- CZSiS in Pc, no. 7, +2.4% equibiaxial strain in (100), other strain components zero: r2SCAN+D3(BJ) ΔE vs. the undeformed cell 12.10 meV per atom, mean in-plane stress (negative in compression) 4.344 GPa
- Ga5PBi2Sb2 in R3m, no. 160: rVV10 (remark: doubtful: it includes the strain energy of another functional's geometry) E_form -0.04 eV per atom
- SiGe3S8 in I-42m, no. 121: r2SCAN+D3(BJ) atomic volume 21.8 Å^3/atom
- copper silicide Cu3Si2 in C2/m, no. 12: GGA-PBEsol E_form -0.01 eV per atom
- TiSrBaSeS3 in P21, no. 4: r²SCAN electron effective mass m* 1.59 m0
- HfRuIrIn in F-43m: GGA-PBEsol E_form -0.60 eV per atom
- WVSe2Te2 in P3m1, no. 156: rVV10 lowest zone-centre optic mode frequency (negative when imaginary) 21.52 cm⁻¹
- Sc3Cu2Zn intermetallic in P4/mmm, no. 123, ε = +1% along [110], all other strain components zero: GGA-PBEsol theoretical VBM–CBM gap 0.00 eV
- SrZrRhAl intermetallic in F-43m, no. 216: PBEsol+DMFT largest paramagnetic-state d-shell local moment at long times 0.035 μB, largest instantaneous d-shell magnetic moment 1.215 μB
- copper tin germanide Cu6SnGe in P-6m2, no. 187: r2SCAN-L E_form 0.06 eV per atom
- CdAc2O4 in I4/mmm, on the lattice of MgAc2O4: MACE-MPA-0 (machine-learned potential) (remark: without LO-TO splitting) highest Γ-point phonon frequency 870 cm⁻¹
- HfTa2SiC4 in P3m1, no. 156: MACE-MPA-0 (machine-learned potential) isotropic shear modulus μ (Hill approximation) 39.98 GPa, Hill-averaged Young's modulus 111.0 GPa, C11 236.1 GPa, C12 135.7 GPa, C13 120.5 GPa, C33 255.9 GPa
- Co2ZrGe2 in I4/mmm: LDA atomic volume 13.7 Å^3/atom
- RuIn3 in P42/mnm, -1% biaxial strain in the (110) plane: PET-OMAD-S+D3(BJ) (machine-learned potential) ΔE vs. the undeformed cell 2.567 meV per atom, mean in-plane stress (negative in compression) -1.953 GPa
- MgK2GeS4 in I-42m, no. 121: MACE-MPA-0 (machine-learned potential) incompressibility 27 GPa
- NaCdPO4 in I-4, -3% biaxial strain in the (100) plane: HSE06 theoretical direct band gap 5.528 eV
- stannite copper zinc tin selenide, -1.6% axial strain in the [110] direction: GGA-PBEsol a 5.617 Å, lattice parameter c 11.42 Å, crystallographic density Dx 5.780 g cm⁻³, average nearest-neighbour interatomic distance 2.412 Å, distance from tin to the closest atom in its first coordination shell 2.585 Å, longest center-to-vertex distance in the Sn coordination polyhedron 2.592 Å [experimental value: unstrained Cu2ZnSnSe4 (stannite, I-42m): density = 5.67 g/cm³ (298 K); unstrained Cu2ZnSnSe4 (I-42m): a = 5.688, c = 11.338 Å (diffraction)]
- magnesium mercury nitride Mg2HgN2 in C2/m, no. 12: SevenNet-l3i5 (machine-learned potential) isotropic shear modulus μ (Hill approximation) 28.71 GPa, Hill-averaged Young's modulus 76.65 GPa, Poisson's ratio (Voigt–Reuss–Hill average) 0.335, longitudinal acoustic velocity (polycrystalline average) 4.395 km/s, S-wave velocity of the polycrystalline material 2.190 km/s, ΘD (elastic) 294.2 K
- NaSiH in P21/m: HSE06 theoretical VBM–CBM gap 0.99 eV
- lanthanum copper silver germanide LaCuAgGe2 in I-4m2, no. 119: WC E_form -0.53 eV per atom
- Mo2Ru intermetallic in Fd-3m, no. 227: HSE06 theoretical VBM–CBM gap 0.00 eV
- AgCu3Ge2Se2Te4 in P1, no. 1: PET-OMat-S (machine-learned potential) atomic volume 26.9 Å^3/atom
- yttrium indium copper oxide YInCu2O4 in P-3m1, no. 164, 1/1 SL: GGA-PBEsol incompressibility 130 GPa
- Cs3SbTe3 in R3m: r²SCAN direction-averaged hole mass mh (harmonic mean) 1.195 m0